Computed values

CsCl-type LaAg in Pm-3m
functional: r²SCAN
lattice parameter along the a axis: 3.816 Å
observed: a = 3.78 Å (CsCl type, 298 K)

monoclinic CrCl3
functional: MS2
volume: 24.4 Å³/atom
observed: CrCl3 (P3212): volume 22.60 Å³/atom (diffraction)

tetragonal BiOI in P4/nmm
functional: r2SCAN0
remark: the highest polar mode's
TO phonon frequency at Γ: 477 cm⁻¹

AlAs
functional: HSEsol
calculated minimum direct energy gap: 2.90 eV
observed: smallest direct gap 3.02 eV (zincblende, 300 K)

Heusler Ru2MnGa in Fm-3m
functional: GGA-PBE
E_form: -0.24 eV per atom

CaB6 in Pm-3m
functional: vdW-DF2
C33: 420 GPa
C44: 43.7 GPa
C66: 43.7 GPa

beta1-Ni3Si
functional: GGA-PBE
lattice parameter along the a axis: 3.506 Å
observed: a = 3.5 Å (L1_2)

cubic pyrochlore Cd2Re2O7
functional: BLYP
E_form: -1.46 eV per atom

MnSO4 in Cmcm
functional: GGA-PBEsol
volume: 12.0 Å³/atom
observed: volume 12.09 Å³/atom (diffraction)

Ta5Ge3 in I4/mcm
functional: OFR2
lattice parameter along the a axis: 6.602 Å
c-axis lattice parameter: 11.963 Å
observed: a = 6.6, c = 12.01 Å (α, tetragonal)

Be3Al2Si6O18 in P6/mcc
functional: HSEsol
calculated bandgap: 7.27 eV
observed: band gap 8.9 eV (single crystal, 300 K, estimate from VUV reflection and luminescence excitation spectra)

MgFe2O4 in Imma
functional: GGA-PBEsol
volume: 10.1 Å³/atom
observed: MgFe2O4 (P4122): volume 9.98 Å³/atom (diffraction)

pyrochlore KOs2O6
functional: vdW-DF3-opt2
E_form: -1.34 eV per atom

tetragonal CaWO4
functional: PBE+U
maximum Gamma-point phonon wavenumber with the LO-TO correction: 890 cm⁻¹

beta-K3AlF6
functional: B3LYP
volume: 15.8 Å³/atom

ZnO
functional: B3LYP
ΘD: 436 K
observed: Debye temperature 416 K

ZnSc2S4 in Fd-3m
functional: vdW-DF3-opt2
calculated minimum direct energy gap: 0.48 eV
observed: band gap 2.1 eV (spinel)

CePt2 in Fd-3m
functional: HSEsol
remark: in its own antiferromagnetic order
magnetic moment: 0.00 μB/atom

paraelectric SbSI in Pnma
functional: GGA-PBE
remark: from a calculation that gave no moduli
C11: 9.4 GPa
C12: 1.1 GPa
C13: 3.0 GPa
C33: 7.2 GPa
C44: 3.5 GPa
C66: 0.1 GPa

delafossite CuInO2
functional: HSE06+D3
remark: the highest polar mode's
TO phonon frequency at Γ: 635 cm⁻¹

defect stannite HgIn2Te4
functional: PET-OMat, Reuss's bound at 300 K, on a structure that the potential relaxed and DFT didn't
compression modulus: 20 GPa
observed: bulk modulus 29.9 GPa (defect stannite, single crystal, ultrasonic pulse superposition)

KH3Se2O6 in Pbcn
functional: LAK
lattice parameter along the a axis: 16.038 Å
length of lattice vector b: 6.203 Å
c-axis lattice parameter: 6.314 Å

half-Heusler HoNiSb
functional: LDA
E_form: -0.99 eV per atom

Mn2O3 in Pbca
functional: r²SCAN
volume: 10.5 Å³/atom
observed: volume 10.43 Å³/atom (diffraction)